First-principles data

CaYZn2Ge2 [P-3m1]; HSEsol; volume per atom 20.5 A^3/atom
ordered CoPSe0.25S0.75 [R3], ε_biax = +2.4% in the (10-10) plane; r²SCAN; c 9.638 Å; volumetric mass density 5.279 g/cm3; average distance from each atom to its closest neighbor 2.211 Å; d_min(Co–first shell) 2.215 Å; longest Co–neighbour distance in the first coordination sphere 2.364 Å; strain along the (10-10) plane normal -1.016 %
Ti2W [I4/mmm], ε_biax = -1.5% in the (001) plane; vdW-DF2; minimum optical phonon frequency ω_min at the Γ point (imaginary modes negative) 166.7 cm⁻¹
Al3PAsSb [P3m1]; r²SCAN; average electron effective mass 0.36 m_0
BaZnSnSi2 [I-4m2], in the BaZnAlSi2 lattice; r²SCAN; N(E) within ~0.2 eV of E_F 0.466 states/eV per atom; directionally averaged bare plasma frequency 5.018 eV; Drude ħω_p (ab-plane component) 4.778 eV; c-axis Drude plasma frequency 5.467 eV; bulk resistivity × MFP, directional mean 13.48 10⁻¹⁶ Ω m²; in-plane ρ_0 × λ (⊥ c) 16.52 10⁻¹⁶ Ω m²
PdPtIn2 [Fm-3m]; PBEsol; bulk elastic modulus 150 GPa
Na2Ga2O2SSe [Pm], +2% biaxial strain in the (001) plane; LDA; theoretical min. direct gap 2.178 eV
CrB-type YGe; MACE-MPA-0 (machine-learned potential); volume per atom 23.0 A^3/atom
MgBaSi [P4/nmm]; AM05; theoretical energy band gap 0.00 eV
Ag2AlBO4 [I-4]; RPA@r²SCAN; E_form -1.89 eV atom⁻¹
KIrS2 [R3m], +3% uniaxial strain along [0001], other dimensions held; LDA; theoretical min. direct gap 1.113 eV
TaCo2Al [Fm-3m], -2.25% biaxial strain in the (001) plane; r²SCAN+SOC; total magnetic moment per atom 0.50 μ_B/atom; vs measured: unstrained TaCo2Al (L2_1, Fm-3m): saturation moment per atom = 0.375 μB
Zr3Mo2 [R-3m]; HSE06; E_form -0.01 eV atom⁻¹
pyrite-type PtSb2 [Pa-3], -0.75% biaxial strain in the (001) plane; r²SCAN (remark: without LO-TO splitting); top zone-centre optical mode 204 cm⁻¹; vs measured: unstrained PtSb2 (Pa-3): highest zone-centre phonon = 202 cm⁻¹ (single crystal, 295 K, far-infrared reflectivity)
Ge3Si6C [Cm], +3% uniaxial strain along [001], other dimensions held; r²SCAN; energy relative to the unstrained structure 11.29 meV/atom; longitudinal stress in uniaxial tension (+) or compression (−) 6.263 GPa
Li2ReBr6 [R-3]; PBEsol (remark: not the ground state; doubtful); directional harmonic mean hole mass ⟨1/m_h*⟩⁻¹ 1.971 m_0
BaAl2Se2Te2 [Cccm], -2% strain applied along the [100] axis; PBEsol; minimum optical phonon frequency ω_min at the Γ point (imaginary modes negative) 24.67 cm⁻¹; direction-averaged optical dielectric constant 6.395; polarization-averaged long-wavelength refractive index 2.529
Sn2TiSe4Te2 [C2/m], at a pressure of 6 GPa; rVV10; longest Te–neighbour distance in the first coordination sphere 2.932 Å; volumetric change -13.96 %
Ca3Ag2 [Immm]; AM05; E_form -0.20 eV atom⁻¹
BaSrSn2S4 [P2/m], on the lattice of BaSrSn2Se4; r²SCAN (remark: without LO-TO splitting); top zone-centre optical mode 217 cm⁻¹
Mg2LaSc3Zr2O2 [Fmmm]; r²SCAN (remark: doubtful: the cell and its end members may not have kept one structure); alloy formation enthalpy from the P4/mmm parent compounds MgSc2ZrO and MgLa2ZrO 26.54 meV/atom
ordered Hg0.25Zn0.75Se0.25Te0.25S0.5 [Pmm2]; r²SCAN; maximum zone-centre phonon frequency ω_max of the modelled cell 306.8 cm⁻¹; alloy formation enthalpy from the Pmm2 parent compounds HgZn3SeTe3 and HgZn3SeS3 19.90 meV/atom
alpha-Zr, under +4.5% shear between [11-20] and [0001]; optB88-vdW; N(E) within ~0.2 eV of E_F 1.128 states/eV per atom; mean Fermi velocity ⟨v_F⟩ 2.950 10⁵ m/s; directionally averaged bare plasma frequency 3.967 eV; bulk resistivity × MFP, directional mean 13.42 10⁻¹⁶ Ω m²
LaAg3Si [I4mm]; rev-vdW-DF2 (remark: doubtful: it includes the strain energy of another functional's geometry); E_form -0.24 eV atom⁻¹